DFT (PBEsol) predicts that K₇AgO₄ (potassium silver oxide) (Imm2) has an electron band mass of 0.42 mₑ.
DFT (PBEsol) predicts that the Mn-Co-Pt-Ni compound Mn₃Co₂PtNi₂ (Fmm2) (+2.4% biaxial strain in the (001) plane) (remark: doubtful) has an a of 7.219 Å, a length of lattice vector b of 7.294 Å, a c-axis lattice parameter of 7.136 Å, a theoretical density of 10.52 g/cc, a mean nearest-neighbour (NN) spacing of 2.487 Å and a minimum distance from Pt to its nearest neighbors of 2.528 Å.
rVV10 gives C6H6N4O2 (P-1) (-1.5% biaxial strain in the (001) plane) an energy relative to the unstrained structure of 0.405 meV/atom and a half-trace of the in-plane stress tensor (compression negative) of -0.484 GPa.
r2SCAN meta-GGA predicts that Pb₆CdSnSe₈ (lead cadmium tin selenide) (P2/m) (-0.5% uniaxial strain along [100]) has a volume per atom of 28 Å³/atom.
RPA@r2SCAN predicts that Cl2 Po1 (Fm-3m) has an E − E(P4/mmm) of 174.4 meV/atom.
DFT (PBEsol) gives V2Co3 (Cmcm) a lowest q = 0 optical phonon frequency ν_opt (minus sign if imaginary) of 109.1 cm^-1.
HSE06 hybrid DFT gives the Sr-Co-In compound SrCoIn (Pnma) (remark: without LO-TO splitting) a highest-frequency Γ mode without LO–TO splitting of 152 cm^-1.
DFT (PBEsol) predicts that the Sc-Zr-Ag compound Sc₄ZrAg (P4/mmm) (+0.8% biaxial strain in the (001) plane) has a volume per atom of 22 Å³/atom.
HSE06 hybrid DFT predicts that Ni₇Ge (nickel germanide) (Fm-3m) has a DOS within ~0.2 eV of EF of 0.355 states/eV per atom, a spin polarisation near the Fermi level of -30.97 % and a largest single-site spin moment (m_max) of 0.841 μ_B.
r2SCAN+rVV10 gives ordered AlSe₀.₇₅S₀.₂₅ (P3m1) an electron band mass of 0.66 mₑ.
DFT (PBEsol) predicts that CaPbY₄O₈ (calcium lead yttrium oxide) (F-43m) has a B0 of 119 GPa.
MACE-MPA-0 (machine-learned potential) predicts that Be3 Se1 Te5 Zn3 (P3m1) has a lowest q = 0 optical phonon frequency ν_opt (minus sign if imaginary) of 27.73 cm^-1.
HSE06 hybrid DFT predicts that Cu1 P1 S3 (P4₂/mnm) has a calculated Eg of 2.4 eV. When it is measured, the band gap is 2.2 eV (298 K, UV-vis diffuse reflectance).
DFT (PBEsol) predicts that NaCrS₂ (sodium chromium sulfide) (P-3m1) has a volume per atom of 17 Å³/atom. Measurements on NaCrS2 (R-3m) find a volume of 17.77 Å³/atom (300 K, diffraction).
r2SCAN meta-GGA predicts that Ir₂InB (iridium indium boride) (Cmcm) (-1% uniaxial strain along [010]) has a maximum first-shell bond length around indium of 2.936 Å and a ⟨ε⊥⟩ of 0.303 %.
DFT (PBEsol) gives Ag₂AlGaS₄ (silver aluminum gallium sulfide) (I-42m) a volume per atom of 21 Å³/atom.
r2SCAN meta-GGA gives Ba3InO (Pm-3m) a volume per atom of 33 Å³/atom.
PET-OMat-S (machine-learned potential) predicts that Cu₂ZnSnS₄ (copper zinc tin sulfide) (Fmm2) has a volume per atom of 20 Å³/atom. In experiments on Cu2ZnSnS4 (I-4), the volume is 20.02 Å³/atom (293 K, diffraction).
OFR2 gives the Hf-Ti-Cu compound HfTiCu (P4/nmm) (+0.75% biaxial strain in the (110) plane) a DOS within ~0.2 eV of EF of 0.545 states/eV per atom.
WC gives the Hf-Cr-Ir compound HfCrIr₆ (P4/mmm) (on the lattice of HfCrPt6) a magnetization M of 0.1 μB per atom.
rev-vdW-DF2 gives C1 Ge1 Si1 (P-3m1) (-3.6% biaxial strain in the (0001) plane) a volume per atom of 14 Å³/atom.
DFT (PBEsol) gives Ge1 O1 Ti3 (Cmcm) (on the lattice of Zr3GeO) a DOS within ~0.2 eV of EF of 0.889 states/eV per atom.
r2SCAN meta-GGA predicts that the Ni-Ag-Sn compound Ni₂AgSn₆ (C2/m) has a volume per atom of 22 Å³/atom.
BEEF-vdW predicts that PbHgS₂ (lead mercury sulfide) (P4/mmm) has a DOS within ~0.2 eV of EF of 0.242 states/eV per atom and an average vF of 6.068 10⁵ m/s.